With DFT (PBE), we obtain for In2B2AlP5 (R3m, No. 160) (remark: doubtful: it includes the strain energy of another functional's geometry) an enthalpy of formation of -0.01 eV per atom.
Calculations on Ba3Ti2PbO9 (Cmmm, No. 65) with MACE-MPA-0 (machine-learned potential) yield an enthalpy of formation of -2.73 eV per atom.
With DFT (r2SCAN), we obtain for PtSi (Pm-3m, No. 221) an enthalpy of formation of -0.13 eV per atom. In the lab, PtSi (Pnma) shows a formation enthalpy of -120 kJ/mol, or -0.62 eV/atom (298.15 K).
Calculations on Tl2Pb2CrO6 (I4/mmm, No. 139) with DFT (PBE) yield an enthalpy of formation of -1.02 eV per atom.
Calculations on Sn3S4Se2 (C2/m, No. 12) (C2/m order with 50% unlike pairs) with SevenNet-0 (machine-learned potential) (remark: doubtful: it includes the strain energy of another functional's geometry) yield an enthalpy of formation of -0.35 eV per atom.
With PBEsol+D3(BJ), we obtain for BaCaSn2O6 (P4/mmm) (remark: doubtful: it includes the strain energy of another functional's geometry) an enthalpy of formation of -2.38 eV per atom.
Calculations on NaSb (Fm-3m, No. 225) with PET-OMat-S (machine-learned potential) yield an enthalpy of formation of 0.24 eV per atom. As measured, NaSb (P21/c) has a formation enthalpy of -66.2 kJ/mol (at 298 K).
Calculations on BeBr2 (P3121) with DFT (PBEsol) yield an enthalpy of formation of -1.11 eV per atom. In the lab, BeBr2 (Ibam) shows a formation enthalpy of -353.7 kJ/mol (298 K).
With DFT (PBEsol), we obtain for LiInSi2O6 (Pmm2, No. 25) an enthalpy of formation of -2.29 eV per atom.
Calculations on NaP2BiSe6 (P21) with DFT (PBE) yield an enthalpy of formation of -0.36 eV per atom.
Calculations on Ir2Pd2AlAs (P4mm, No. 99) with LAK yield an enthalpy of formation of -0.41 eV per atom.
With DFT (PBE), we obtain for In2GaSbAs2 (Imm2) an enthalpy of formation of -0.23 eV per atom.
With DFT (PBE), we obtain for HfTiRuN3 (P3m1) an enthalpy of formation of -0.91 eV per atom.
Calculations on Zn3SSe2 (P-3m1, No. 164) with PET-MAD-S 1.6 (machine-learned potential) yield an enthalpy of formation of -0.59 eV per atom.
Calculations on BC2N (Pmm2, No. 25) with PBE+D3 (remark: doubtful: it includes the strain energy of another functional's geometry) yield an enthalpy of formation of -0.21 eV per atom.
Calculations on Y3Sc4N7 (R-3m) (R-3m order with 43% unlike pairs) with DFT (PBE) yield an enthalpy of formation of -1.79 eV per atom.